* MgIn (P4/mmm), (101) surface: r2SCAN+rVV10 work function 3.9 eV
* Ir1 Rh1 S3 (Pca2_1): r2SCAN+rVV10 compression modulus 182 GPa
* Nb3 O6 Ti1 (R-3), temperature: 300, grain: 50: r2SCAN+U κL along c at 300 K (r2SCAN+U, phonon BTE) 14.17 W/m·K, normalised phonon thermal conductivity κph/κph,bulk at grain size d = 50 nm and T = 300 K (r2SCAN+U) 36 %
* matlockite-type NdOCl: r2SCAN+rVV10 formation energy -3.5 eV per atom [observed: formation enthalpy = -241.7 kcal/mol, or -3.494 eV/atom (298 K)]
* N3 Y1 Zr2 (I4/mmm): r²SCAN average volume per atom 13 Å³/atom
* tetragonal WSi2 (I4/mmm): r²SCAN crystal density 9.90 g/cc, cohesive energy 6.08 eV per atom, N(EF) 0.064 per eV per atom [observed: density = 9.87 g/cm³ (tetragonal, theoretical density)]
* Ruddlesden-Popper Sr2TiO4 (I4/mmm): r²SCAN (remark: without LO-TO splitting) highest-frequency Γ mode without LO–TO splitting 564 cm⁻¹ [observed: highest zone-centre phonon = 578 cm⁻¹ (powder, Raman)]
* Li1 O2 Ta1 (P6_3/mmc), (0001) surface plane: r²SCAN surface energy per unit area 1.1 J m⁻²
* Rb7Pb7O9(BO3) (R3): r²SCAN formation energy -1.5 eV per atom
* C6 Ca11 Si6 (P2_1/c): HSE06 theoretical energy gap 0.0 eV
* orthorhombic RuTe2: r2SCAN+rVV10 average volume per atom 23 Å³/atom [observed: volume = 22.66 Å³/atom (diffraction)]
* MnCo3 (Cmmm), (150) surface: r²SCAN work function 4.1 eV
* Sn1 Te4 Y2 (P4/mmm): r2SCAN+rVV10 theoretical energy gap 0.0 eV
* FeSnO3F (Amm2): r2SCAN+U crystal density 5.73 g/cc, energy above the convex hull of competing phases 29 meV/atom
* Al2 Br6 F4 H14 O14 Zn7 (P-1): r2SCAN+rVV10 with independent particles and HSE06's gap, where absorption reaches 1 per μm (remark: by direct transitions alone, 0.06 eV above the indirect gap) threshold energy hν for an absorption coefficient of 1 per micron 2.86 eV
* O3 Ti1 V1 (R-3), start: r²SCAN: spin-polarised G0W0 from r2SCAN r²SCAN-based G₀W₀ offset of the lowest unoccupied d level above the conduction band edge 0.00 eV